Calculated properties

r2SCAN+rVV10 predicts that orthorhombic InSbSe (Pnma) has a cell volume per atom of 29.5 Å^3/atom.
r2SCAN meta-GGA gives stannite Cu2ZnSiTe4 (temperature: 300) a lattice thermal conductivity along [001] at 300 K obtained by solving the BTE with r2SCAN force constants of 7.33 W/m-K.
r2SCAN meta-GGA gives monoclinic NaCaTi2W2Co4GeAs5 (Pm) a cell volume per atom of 17.2 Å^3/atom.
an optimally tuned hybrid with spin-orbit coupling gives rhombohedral LuCuZn2Te4 (lutetium copper zinc telluride) (R3m) a calculated VBM–CBM gap of 1.10 eV.
Eliashberg theory (on r2SCAN's linear response, with PBEsol's spin-orbit correction) gives cubic intermetallic LuPb3 (Pm-3m) (spin-orbit: if heavy) a superconducting Tc within the isotropic approximation to Eliashberg theory of 5.5 K, an anisotropic Migdal–Eliashberg critical temperature Tc (r²SCAN, SOC-corrected where applicable) of 5.7 K, an electron-phonon coupling parameter λel-ph of 1.43, an ω_log (r2SCAN, with any SOC correction) of 4.4 meV, an electronic heat capacity coefficient calculated with r2SCAN, after any correction for spin-orbit interaction of 15.45 mJ/(mol K²) and a London magnetic penetration depth of the defect-free crystal (r2SCAN plus any SOC correction) of 58 nm.
r2SCAN meta-GGA predicts that MgTaC2 (R-3m) has a net spin moment of 0.00 μ_B/atom.
r2SCAN, from the Fermi surface predicts that monoclinic ordered CuSiAs1.5P0.5 (P2_1/m) has a mean plasma energy ħω_p of 1.14 eV.
r2SCAN meta-GGA gives trigonal K3Na4Mn12Ga4As12Te4 (10-10) (P-3m1) a γ_surf of 0.52 J/m2.
r2SCAN meta-GGA predicts that Ti3Ag3C2 (R-3m) has a crystal density of 7.24 g/cc, an energy above the convex hull of competing phases of 21 meV per atom, a cohesive energy (E_coh) of 5.27 eV per atom and a D(EF) of 0.32 per eV per atom.
DFT (PBEsol) gives tetragonal Nb2Si3Sb (P4mm) a bulk modulus K of 161 GPa.
r2SCAN meta-GGA predicts that rhombohedral TlBaTiNbO6 (R3m) has a net spin moment of 0.00 μ_B/atom.
r2SCAN meta-GGA gives AlB2 (R-3m) a current spin polarisation (positive for majority spin) of 0.00 %, a smallest principal value of the plasma frequency tensor of 7.48 eV, an ωp (maximum over directions) of 8.36 eV, a ρλ figure of merit of 8.8 10⁻¹⁶ Ω m², a (ρλ)_min (best transport axis) of 7.9 10⁻¹⁶ Ω m² and a resistivity times electron mean free path along the axis where the product is largest of 9.3 10⁻¹⁶ Ω m².
r2SCAN+DMFT at 600 K with a fixed double counting, paramagnetic, with an assumed rate for phonons predicts that V2Mn3Fe4Si3 (Imm2) (double counting: fixed, bands: r2scan, kelvin: 600) has a DMFT resistivity at 600 K of 540 uOhm cm and a thermopower S (DMFT, PM phase, 600 K) of -69 μV K⁻¹.
perturbation theory (r2SCAN) predicts that monoclinic YGeSbTe4 (Cm) has an AMSET input high-frequency relative permittivity of 11.4.
r2SCAN meta-GGA gives the (101) surface plane of monoclinic Ti2V3C5 (titanium vanadium carbide) (C2/m) an E_vac − EF of 4.03 eV.
r2SCAN meta-GGA gives ZnAlBS4 (I-4) a formation energy from the elements of -0.89 eV per atom.
r2SCAN+rVV10 gives rhombohedral Zn2Ge3Te5 (R3m) a crystal density of 5.92 g/cc, an energy above the convex hull of competing phases of 42 meV per atom and a cohesive energy (E_coh) of 3.00 eV per atom.
r2SCAN meta-GGA predicts that rhombohedral Be16BC7 (R-3m) has a crystal density of 2.41 g/cc, an energy above the convex hull of competing phases of 26 meV per atom, a cohesive energy (E_coh) of 5.24 eV per atom and a D(EF) of 0.05 per eV per atom.
HSE06 hybrid DFT predicts that hexagonal YTa3O6 (yttrium tantalum oxide) (P6_322) has a calculated Eg^dir of 2.45 eV and a calculated energy gap including spin-orbit interaction of 2.24 eV.
r2SCAN, quasi-harmonic to first order predicts that AlB2-type manganese diboride has a r²SCAN orientation-averaged coefficient of linear thermal expansion at 300 K of 8.2 10⁻⁶/K, an average linear thermal expansion coefficient from 300 to 1000 K calculated with r2SCAN of 10.3 10⁻⁶/K, an average Grüneisen parameter at 300 K (r2SCAN) of 1.30 and an isochoric temperature derivative of pressure at 300 K from r2SCAN of 4.37 MPa/K. When MnB2 (P6/mmm) is measured, the linear thermal expansion coefficient is 5.1 10⁻⁶/K (in the basal plane, 300 K, high-temperature X-ray powder diffraction).
r2SCAN meta-GGA gives orthorhombic copper sesquioxide (Fdd2) a cell volume per atom of 9.8 Å^3/atom.
HSE06 hybrid DFT predicts that ScI3 (R-3c) has a calculated VBM–CBM gap of 2.54 eV.
r2SCAN meta-GGA predicts that AlTi4N5 (R-3m) has a formation energy from the elements of -1.81 eV per atom.
r2SCAN+rVV10 gives KTlIn2TeSe3 (C2/c) a bulk modulus K of 20 GPa.